Simulation summary

Sc4As2PSe (P4/mmm)
functional: HSE
calculated band-gap energy: 0.00 eV

Co2Al3 (001) (I4/mmm), 14.1 Å slab
functional: HSE
calculated band-gap energy: 0.00 eV

LaNi9In2 (100) (P4/mbm), 8.2 Å slab
functional: r²SCAN
calculated band-gap energy: 0.00 eV

SrPdSi (001) (P213), 9.7 Å slab
functional: HSE
calculated band-gap energy: 0.00 eV

beta-PtAl (110), 4.3 Å slab
functional: vdW-DF-cx
calculated band-gap energy: 0.00 eV
experiment: bulk PtAl (cubic chiral B20 (FeSi type), P213): band gap 0 eV (metallic, no gap)

Ag4Si (P-421c)
functional: GGA-PBEsol
calculated band-gap energy: 0.00 eV

Ba4LiAg3Cu4As8 (I-42m)
functional: HSE
calculated band-gap energy: 0.00 eV

LaSnO, (100) slab, thickness ≈ 10 Å, indices referred to the ordered cell, Lu substituted for the outermost La
functional: HSE
calculated band-gap energy: 0.00 eV

cesium lead tribromide (CsPbBr3) (Cmcm), (100) slab, 6.7 Å slab
functional: LDA
calculated band-gap energy: 1.33 eV

mercuric selenide (HgSe) (Cm)
functional: HSE
calculated band-gap energy: 0.00 eV
experiment: HgSe (F-43m): band gap 0.0 eV (zero-gap material)

HgZn4SeTe4 (R3m)
functional: HSE
calculated band-gap energy: 0.82 eV

Hf2CoSn (P21/m), (100) surface, 5.4 Å film
functional: HSE
calculated band-gap energy: 0.00 eV

Cu6Zn (10-11) (R-3), 12.7 Å slab
functional: HSE
calculated band-gap energy: 0.00 eV

Cs2SnCl4Br2 (100) (I4/mmm), 3.8 Å slab
functional: r²SCAN
calculated band-gap energy: 3.09 eV

MoIr2, (001) slab, approximately 11 Å in thickness, {0001}-oriented in the parent hexagonal frame, cobalt in place of the outermost iridium
functional: HSE
calculated band-gap energy: 0.00 eV

CdHg2ZnS4 (I-42m)
functional: r²SCAN+SOC
calculated band-gap energy: 0.74 eV

VMoC (11-20) (P3m1), 4.4 Å slab
functional: GGA-PBEsol
calculated band-gap energy: 0.00 eV
experiment: bulk VMoC (hexagonal): band gap 0 eV (a metal, no gap)

Co3Zn2Ge2 (0001) (R-3m), 6.4 Å slab
functional: PBEsol+DMFT
calculated band-gap energy: 0.00 eV

Hf3O (P6322)
functional: r²SCAN+D3(BJ)
calculated band-gap energy: 0.00 eV

YAuSi (11-20) (P63mc), 4.3 Å slab
functional: MVS
calculated band-gap energy: 0.65 eV

Ca3RhIn3Ge2, (10-10) slab, thickness ≈ 13 Å, indices referred to the ordered cell, Sr substituted for the outermost Ca
functional: GGA-PBEsol
calculated band-gap energy: 0.00 eV

Ga2Al3As2Sb3 (11-20) (R3m), 8.4 Å slab
functional: HSE
calculated band-gap energy: 1.41 eV

Pt3AuSb8 (0001) (R-3), 11.3 Å slab
functional: HSE
calculated band-gap energy: 0.00 eV

Sc2Hf3ZrZn6 (I4mm)
functional: HSE12s
calculated band-gap energy: 0.00 eV